wurtzite magnesium monoxide in P6₃mc, +2.4% axial strain in the [0001] direction / GW (G0W0@PBE) / calculated lowest direct bandgap 5.731 eV; vs measured: unstrained MgO (Fm-3m): band gap = 7.6 eV
BaAg2SnS4 in I222 / hybrid DFT (HSE06) / calculated energy gap 1.10 eV; vs measured: optical gap = 1.77 eV (at room temperature, by diffuse reflectance, on a polycrystalline sample)
GeSi₄C₅ in I-4m2, +2.4% [110] uniaxial strain, lateral dimensions fixed / r2SCAN+D3(BJ) / strain energy 7.597 meV/atom / σ_uniaxial (tensile > 0) 9.577 GPa
WAsBr, 2D form, +0.5% equibiaxial in-plane strain / BLYP (remark: doubtful) / ionization potential 5.43 eV
Fe₆AgSn₄ in R-3m / PET-OMat-S (machine-learned potential) / bulk modulus B0 85 GPa
PtNi₃Ge₄ in Pm, +0.75% (100) biaxial strain / DFT-PBEsol (remark: doubtful) / strain energy 0.884 meV/atom
NbTiN2 in P4/mmm, on the lattice of HfTiN2 / PW91+SOC / D(E) averaged from about 0.2 eV below to about 0.2 eV above EF 0.499 states/eV per atom / ⟨vF⟩ 7.418 10⁵ m/s
CuAu-I-type Ga₂AsSb / vdW-DF-cx / enthalpy of formation -0.20 eV/atom
LuTaO4 in P-4m2, at 6 GPa / PET-OMat-S (machine-learned potential) (remark: without LO-TO splitting) / highest Γ-point phonon frequency 684 1/cm
β-elemental tin / GFN1-xTB (tight binding) / lowest zone-center optical phonon frequency (negative if imaginary) -56.48 1/cm
MnFe2 in Cmmm / revPBE / net magnetization 1.77 μB/atom
fluorite-type barium dichloride, +1.5% [001] uniaxial strain, lateral dimensions fixed / DFT-PBEsol / average distance from each atom to its closest neighbor 3.151 Å / distance from chlorine to the closest atom in its first coordination shell 3.151 Å / maximum distance from Cl to its first-shell neighbors 3.151 Å